How well do first-principles methods describe C6H17Ag2N3O5S2 (P21)?

Volume: calculated: r2SCAN+rVV10 9.48 Å³/atom | lab: 9.75 Å³/atom (173 K, diffraction)